Computed values

Task: estimate the r2SCAN+D3(BJ)-ATM result for CaY2S3O (space group Cm).
Answer: m_h* (harmonic average over directions) 1.043 m₀

Task: estimate the DFT (LDA) result for Al5As3Sb2 (space group I-4m2).
Answer: m_h* (harmonic average over directions) 0.206 m₀

Task: estimate the MACE-MPA-0 (machine-learned potential) result for HfNi2Cu (space group P4/mmm).
Answer: bulk modulus 153 GPa

Task: estimate the DFT-PBEsol result for Al5P4As (space group I-4m2).
Answer: v_t (polycrystal) 4.093 km/s and elastic-constant Debye temperature T_D 492.5 K

Q: What does DFT-PBEsol give for YTlSTe (space group R3m)?
A: The volume per atom is 29.2 Å^3/atom.

Task: estimate the DSH result for SrCd2As2O8 (space group R-3).
Answer: theoretical energy band gap 5.22 eV

Task: estimate the DFT-r2SCAN result for K3TaS2Se2 (space group Fmm2).
Answer: average electron effective mass 1.15 m₀

Task: estimate the DFT-r2SCAN result for Lu3HfPd4 (space group Cm) (+1.6% uniaxial strain along [001]).
Answer: minimum optical phonon frequency ω_min at the Γ point (imaginary modes negative) 28.95 cm-1

Task: estimate the DFT-HSE06 result for Ru2AgCu3 (space group Amm2).
Answer: theoretical energy band gap 0.00 eV

Task: estimate the DFT (LDA) result for In3Ga2P2Sb3 (space group R3m).
Answer: formation energy -0.10 eV atom⁻¹

Q: What does DFT-PBEsol give for ScIn4N5 (space group I4/m)?
A: The bulk modulus is 184 GPa.

Q: What does MACE-MPA-0 (machine-learned potential) give for PbO2 (space group Pnnm) (at 3 GPa) (remark: doubtful)?
A: The volume per atom is 14.5 Å^3/atom.
Experimentally, PbO2 (P42/mnm) at ambient pressure has a volume of 13.88 Å³/atom (diffraction).

Task: estimate the PET-OMat-S (machine-learned potential) result for TiMo2Zr6N3 (space group C2/m).
Answer: v_t (polycrystal) 2.667 km/s and elastic-constant Debye temperature T_D 348.2 K

Q: What does DFT-HSE06 give for BeCdHg3Te5 (space group P1)?
A: The formation energy is -0.37 eV atom⁻¹.

Q: What does DFT-PBEsol give for Ca4Po3Te (space group Pm-3m) (+1.2% biaxial strain in the (001) plane) (remark: without LO-TO splitting)?
A: The maximum zone-center phonon frequency (no LO-TO splitting) is 166 cm-1.

Task: estimate the PET-OMat-S (machine-learned potential) result for In4AlP2As3 (space group R3m).
Answer: formation energy -0.27 eV atom⁻¹

Task: estimate the N12 result for TaNb3B4 (space group Cm).
Answer: density of states within about 0.4 eV of the Fermi energy 0.248 states/eV per atom

Task: estimate the RS-DDH result for SrCaS2O8 (space group P-3m1).
Answer: theoretical energy band gap 9.42 eV

Task: estimate the rVV10 result for SeP2O6F2 (space group P-3).
Answer: m_h* (harmonic average over directions) 4.554 m₀, modulus of rigidity (Hill average) 22.89 GPa, VRH-averaged elastic modulus E 54.31 GPa, c11 87.62 GPa and c12 9.57 GPa

Q: What does DFT (LDA) give for PbTiF6 (space group Fm-3m)?
A: The volume per atom is 19.2 Å^3/atom.

Task: estimate the DFT-HSE06 result for Rb2ZnCl2Br2 (space group I4/mmm).
Answer: average electron effective mass 0.45 m₀

Task: estimate the DFT-r2SCAN result for InGaP2 (space group Pmc21).
Answer: theoretical density 4.472 g/cm^3, mean distance to the closest neighbouring atom 2.410 Å, a-axis length 3.991 Å, lattice parameter b 6.956 Å, cell parameter along the c axis 6.594 Å and avg. NN distance at the P site (4 neighbors) 2.461 Å

Q: What does DFT-r2SCAN give for ScIn2AlN4 (space group R-3m) (+1.2% biaxial strain in the (0001) plane)?
A: The strain energy is 4.547 meV per atom and the mean biaxial stress (tension positive) is 5.601 GPa.

Task: estimate the DFT-PBEsol result for NbAs (space group I41md).
Answer: volume per atom 17.1 Å^3/atom
Experiment gives it a volume of 17.39 Å³/atom (diffraction).

Task: estimate the DFT-PBEsol result for PtSbTe (space group Pmn21).
Answer: bulk modulus 105 GPa

Task: estimate the DD-RSH-CAM result for Fr2Li3IBr4 (space group Cm).
Answer: theoretical energy band gap 6.40 eV

Task: estimate the r2SCAN+D3(BJ) result for HfV2S6 (space group P-31m).
Answer: net magnetization 0.22 μB/atom

Task: estimate the PBEsol+DMFT result for HfTaNbC3 (space group I4mm).
Answer: largest lasting magnetic moment of any d shell in the paramagnetic regime 0.000 μB, instantaneous d-shell moment (maximum over sites) 1.651 μB and quasiparticle mass enhancement 1.026

Task: estimate the DFT-r2SCAN result for WRu2Ag (space group Ama2) (on the lattice of WRu2Ir).
Answer: theoretical energy band gap 0.00 eV

Q: What does DFT-PBEsol give for Cd3BeSeTe3 (space group R3m)?
A: The bulk modulus is 46 GPa.

Task: estimate the SG4 result for HfTiRuN3 (space group I4mm) (on the lattice of HfTiNbN3).
Answer: density of states within about 0.2 eV of the Fermi energy 0.404 states/eV per atom

Q: What does AM05 give for AgPtNiZn (space group I-4m2)?
A: The density of states within about 0.2 eV of the Fermi energy is 0.619 states/eV per atom and the ⟨v_F⟩ is 4.861 10⁵ m/s.